With DFT (PBE), we obtain for BiGaO3 [No. 140] (cell parameters taken from BiAlO3) a conduction-band effective mass of 0.24 m_0.
With DFT (PBE), we obtain for LiCa4GaAs4 [No. 8] (+0.8% strain applied along the [001] axis) a mean atomic volume of 24.6 Å³/atom.
Calculations on c-zirconium oxide with DFT (PBEsol) yield a mean atomic volume of 10.8 Å³/atom. Measurements on it find a volume of 11.34 Å³/atom (diffraction).
With rev-vdW-DF2, we obtain for WMoSe3Te [P3m1] (+1.6% biaxial strain in the (0001) plane) (remark: without LO-TO splitting) a top zone-centre optical mode of 331 1/cm.
With SevenNet-0 (machine-learned potential), we obtain for TaCdSe2 [No. 187] a bulk modulus B of 55 GPa.
Calculations on KSnPBr2 [No. 187] with DFT (PBEsol) yield a shear modulus (VRH average) of 8.08 GPa, a modulus of elasticity (Hill average) of 22.06 GPa, an elastic stiffness c11 of 36.11 GPa, an elastic stiffness c12 of 28.30 GPa, an elastic stiffness c13 of 14.61 GPa and an elastic stiffness c33 of 57.03 GPa.
Calculations on Na2TiMoO6 [R3] (+3% biaxial strain in the (0001) plane) with DFT (PBEsol) yield an a of 5.556 Å, a c of 13.19 Å, a D_calc of 4.037 g/cc, an average nearest-neighbor distance of 1.965 Å, a minimum distance from Na to its nearest neighbors of 2.514 Å and a longest Na bond length in the first coordination shell of 2.570 Å.
With DFT (r2SCAN), we obtain for MoSiC2 [No. 156] (-1.5% strain applied along the [0001] axis) an a of 3.123 Å, a c of 5.460 Å, a D_calc of 5.332 g/cc, an average nearest-neighbor distance of 1.924 Å, a minimum distance from Mo to its nearest neighbors of 2.016 Å and a longest Mo bond length in the first coordination shell of 2.098 Å.
With optB88-vdW, we obtain for L12 Pd3Fe a total magnetic moment per atom of 1.07 μB per atom. When Pd3Fe (Pm-3m) is measured, the saturation moment per atom is 0.975 μB (Cu3Au type (L1_2)).
Calculations on Dy2Co2In3 [No. 62] with DFT (PBE) yield a mean atomic volume of 20.6 Å³/atom.
With WC, we obtain for Ni2GeSi [No. 25] a N(E) within ~0.2 eV of EF of 0.308 states/eV per atom and an average vF of 5.868 10⁵ m/s.
With MACE-MPA-0 (machine-learned potential), we obtain for KNa2AgO2 [No. 107] a bulk modulus B of 34 GPa.
Calculations on In3GaAsSb3 [No. 25] ([100]–[010] shear strain: +1.8%) with PW91 yield a computed electronic band gap of 0.00 eV.
With DFT (PBE), we obtain for wurtzite GaP [P63mc] (+1.2% uniaxial strain along [11-20]) a softest optical mode frequency at q = 0 (negative if unstable) of 76.70 1/cm.
With WC, we obtain for FeB (iron monoboride) [No. 62] a total magnetic moment per atom of 0.59 μB per atom. In the lab, FeB (Pnma) shows a net moment of 0.55 μB/atom (from magnetic isotherms, on a polycrystal).
With MACE-MPA-0+D3(BJ) (machine-learned potential), we obtain for ZrPdSn [F-43m] a shear modulus (VRH average) of 47.71 GPa, a modulus of elasticity (Hill average) of 127.4 GPa, an elastic stiffness c11 of 183.3 GPa, an elastic stiffness c12 of 101.9 GPa, an elastic stiffness c44 of 53.04 GPa and a Voigt-Reuss-Hill Poisson ratio ν_VRH of 0.335.
With DFT (PBEsol), we obtain for Cu2NiSn [No. 6] (-0.5% strain applied along the [100] axis) an a of 4.651 Å, a lattice parameter b of 4.278 Å, a c of 5.334 Å, a D_calc of 9.529 g/cc, an average nearest-neighbor distance of 2.577 Å and a minimum distance from Cu to its nearest neighbors of 2.537 Å.
Calculations on Li3SbO4 (lithium orthoantimonate) [No. 139] with DFT (PBEsol) yield an a of 4.138 Å, a c of 8.573 Å, a D_calc of 4.674 g/cc, an average nearest-neighbor distance of 2.013 Å, a minimum distance from Sb to its nearest neighbors of 1.912 Å and a longest Sb bond length in the first coordination shell of 2.069 Å.
With rev-vdW-DF2, we obtain for B2 CdLa a computed electronic band gap of 0.00 eV.
With DFT-LDA, we obtain for WMo3C4 [P63/mmc] (-1.2% biaxial strain in the (0001) plane) a N(E) within ~0.4 eV of EF of 0.312 states/eV per atom, a strain energy per atom of 6.686 meV per atom and an average in-plane stress (tensile positive) of -9.272 GPa.
With DFT (r2SCAN), we obtain for HfWN2 [No. 174] an a of 5.231 Å, a c of 5.827 Å, a D_calc of 14.08 g/cc, an average nearest-neighbor distance of 2.091 Å, a minimum distance from W to its nearest neighbors of 2.009 Å and a longest W bond length in the first coordination shell of 2.149 Å.
Calculations on PbSrHfTiO6 [No. 25] with SevenNet-l3i5 (machine-learned potential) (remark: doubtful: the cell is unstable against strain in DFT) yield a bulk modulus B of 121 GPa.
Calculations on a sheet of PtSe2 (platinum(IV) selenide) (in-plane strain: +1.5%, biaxial) with DFT (PBEsol) yield a computed Eg (direct) of 1.406 eV.
With PET-OMat-S (machine-learned potential), we obtain for NiCu3Al4 [Pmmm] a shear modulus (VRH average) of 29.48 GPa, a modulus of elasticity (Hill average) of 82.20 GPa, a Voigt-Reuss-Hill Poisson ratio ν_VRH of 0.394, a polycrystalline P-wave velocity of 5.410 km/s, a transverse acoustic velocity vT in polycrystalline form of 2.260 km/s and a Debye temperature from elastic constants of 325.0 K.
With DFT (r2SCAN), we obtain for PbZnSSe [No. 123] a N(E) within ~0.2 eV of EF of 0.184 states/eV per atom and an average vF of 7.237 10⁵ m/s.
With optB88-vdW, we obtain for Ga4TeSeS2 [No. 156] (-2% strain applied along the [1-100] axis) a mean atomic volume of 25.1 Å³/atom.
With DFT (PBEsol), we obtain for Ag4PdCuSn2 [No. 6] (+0.75% (001) biaxial strain) a mean atomic volume of 17.1 Å³/atom.
Calculations on Sn2Ge2Se2TeS [Pm] with optB88-vdW yield a computed electronic band gap of 0.58 eV.
Calculations on Pb2Ti4O9F2 [No. 12] ([010]–[100] shear strain: +3.38%) with DFT (PBEsol) yield a strain energy per atom of 2.553 meV per atom and a shearing stress (τ) of 1.958 GPa.
With MACE-MPA-0 (machine-learned potential), we obtain for Cd2SSe [No. 115] (+3% biaxial (110) strain at constant perpendicular cell length) a strain energy per atom of 13.84 meV per atom and an average in-plane stress (tensile positive) of 2.465 GPa.
Calculations on CsHgF3 [No. 221] (cell parameters taken from CsPbF3) with WC yield a computed Eg (direct) of 1.808 eV.
With PBE+U, we obtain for SrPb2Cr3O9 [Fmm2] a maximum spin magnetic moment on a single atom of 2.850 Bohr magnetons.